| compound | method | atomic volume [Å3/atom] | observed |
|---|---|---|---|
| face-centered cubic Ag | PBE | 17.8 | volume = 17.05 Å³/atom (293 K, diffraction) |